Calculations on Fe3SnTe2 (P63/mmc) with LDA yield a V/N of 19 A^3/atom. Calculations on Ag1 F3 Li2 (No. 164) with HSE06 yield a lattice constant a of 2.957 angstrom, a c-axis lattice parameter of 8.067 angstrom, a calculated density of 4.859 g/cm^3, an average nearest-neighbor distance of 2.109 angstrom, a distance from fluorine to the closest atom in its first coordination shell of 2.033 angstrom and a longest F–neighbour distance in the first coordination sphere of 2.055 angstrom. Calculations on Au1 Hf5 Pt4 (No. 123) with PBEsol yield a V/N of 18 A^3/atom. With r²SCAN+SOC, we obtain for Fe1 In1 (No. 191) (magnetic configuration: parallel) a density of electronic states g(E) within roughly 0.2 eV on either side of the Fermi level of 0.521 states/eV per atom, a maximum site-projected spin moment of 2.521 μB and a highest atom-resolved orbital moment mL in absolute value of 0.053 μB. Calculations on Bi1 Cu2 La1 O2 Te2 (No. 8) with r2SCAN yield an E_f of -1.4 eV/atom. With r2SCAN, we obtain for S1 Se1 Zn2 (No. 31) a V/N of 21 A^3/atom. With r2SCAN, we obtain for Zr2NbB6 (R-3m) a density of electronic states g(E) within roughly 0.2 eV on either side of the Fermi level of 0.198 states/eV per atom. With PBEsol, we obtain for TaCuAl (Imma) an E_f of -0.3 eV/atom. With HSE06, we obtain for Hf3Rh5 (Pbam) an incompressibility of 209 GPa. With r2SCAN, we obtain for As3 Mo1 Nb1 (No. 12) (-2.4% (100) biaxial strain, out-of-plane dimension fixed) a density of electronic states g(E) within roughly 0.2 eV on either side of the Fermi level of 0.453 states/eV per atom, a ΔE vs. the undeformed cell of 18.73 meV per atom and a mean in-plane stress σ∥ (positive = tensile) of -7.168 GPa. Calculations on Ba2PtO2F2 (I4/mmm) (-1.2% biaxial strain in the (110) plane) with r2SCAN yield a strain along the (110) plane normal of 1.004 %. With HSE06+BSE, we obtain for orthorhombic CHN a binding energy of the first direct exciton of 4.415 eV, an excitation energy of the lowest-lying bright excitonic state of 5.097 eV and a refractive index at 589 nm including excitonic effects of 1.573. Experiment gives CHN (Imm2) a refractive index of 1.39 (film, at 670 nm, 120 K, two-laser interferometry). Calculations on Au4 In3 Sb1 (No. 139) with PBEsol yield a density of electronic states g(E) within roughly 0.2 eV on either side of the Fermi level of 0.406 states/eV per atom. With rev-vdW-DF2, we obtain for Ge1 O2 Sn1 (No. 7) (under biaxial strain of -0.5% in the (010) plane) a threshold energy for strong absorption (10 per micrometer) of 2.904 eV, a reflectance at 589 nm of 23.61 %, a refractive index at 589 nm of 2.890, an extinction coefficient κ (λ = 589 nm) of 0.003, a refractive index at 193 nm of 1.559 and an extinction coefficient κ (λ = 193 nm) of 1.268. With r²SCAN+rVV10, we obtain for In8 Ir1 La2 (No. 123) (remark: doubtful: it includes the strain energy of another functional's geometry) an E_f of -0.6 eV/atom. Calculations on Ba2 La1 O6 Rh1 (No. 12) with r2SCAN yield a density of electronic states g(E) within roughly 0.2 eV on either side of the Fermi level of 0.396 states/eV per atom, a DOS spin polarization near EF of -100 % and a maximum site-projected spin moment of 1.149 μB. With evGW0@r²SCAN, we obtain for Br2 I1 Nb1 O1 (No. 5) a calculated minimum vertical band gap of 2.901 eV. Calculations on Ca3 Fe2 I2 O5 (No. 139) with r2SCAN (remark: doubtful: two programs disagree under PBEsol) yield a density of electronic states g(E) within roughly 0.4 eV on either side of the Fermi level of 0.188 states/eV per atom. With r2SCAN, we obtain for Al1 Ge1 W1 (No. 107) a V/N of 15 A^3/atom. Calculations on Cu1 Nb4 (No. 69) with BLYP yield a calculated band-gap energy of 0.0 eV. With TM, we obtain for As2 Ca1 Pd2 Sc1 (No. 164) (at the lattice parameters of CaLaPd₂As₂) a density of electronic states g(E) within roughly 0.2 eV on either side of the Fermi level of 0.548 states/eV per atom. With PBEsol+DMFT, we obtain for Cs1 Fe2 Sb2 (No. 139) a calculated band-gap energy of 0.0 eV. Calculations on Ir3CuZn4 (Cmcm) with PET-OMat-S (machine-learned potential) yield a V/N of 14 A^3/atom. With r2SCAN, we obtain for Hf1 Lu1 N2 (No. 166) a density of electronic states g(E) within roughly 0.2 eV on either side of the Fermi level of 0.207 states/eV per atom and a Fermi velocity averaged over the Fermi surface of 9.356 10⁵ m/s. Calculations on Ba1 Pt4 Sr3 Te4 (No. 12) (-0.5% uniaxial strain parallel to [010]) with HSE06 yield a ΔE vs. the undeformed cell of 0.332 meV per atom and a uniaxial stress σ (positive in tension) of -0.710 GPa. With BEEF-vdW, we obtain for L10 MnRh (P4/mmm) (on the lattice of VRh) a density of electronic states g(E) within roughly 0.2 eV on either side of the Fermi level of 1.349 states/eV per atom, a Fermi velocity averaged over the Fermi surface of 3.492 10⁵ m/s, a DOS spin polarization near EF of 23.98 % and a maximum site-projected spin moment of 3.295 μB. Measurements on unstrained MnRh (tetragonal CuAu (L1_0) type, P4/mmm) find an ordered moment of 2.3 μB (for Mn, 77 K, neutron diffraction). With PBEsol+DMFT, we obtain for Co4 Ge3 Ti1 (No. 139) a calculated band-gap energy of 0.0 eV. Calculations on Mg1 Na1 Sb1 (No. 129) with PBEsol yield a V/N of 27 A^3/atom. Measurements on Mg1 Na1 Sb1 (P4/nmm) find a volume of 27.57 Å³/atom (diffraction). With mBJ, we obtain for Ga1 S3 Sc3 Se3 (No. 146) a calculated minimum vertical band gap of 2.058 eV. Calculations on La2 Sn3 Zn5 (No. 115) with SOGGA yield a density of electronic states g(E) within roughly 0.2 eV on either side of the Fermi level of 0.296 states/eV per atom. Calculations on Se1 Sn2 Te3 Zn2 (No. 139) with PET-OMAD-S (machine-learned potential) (remark: without LO-TO splitting) yield a top zone-centre optical mode of 144 1/cm. With PBEsol, we obtain for Sc4AuCu2Ga (R-3m) an incompressibility of 101 GPa.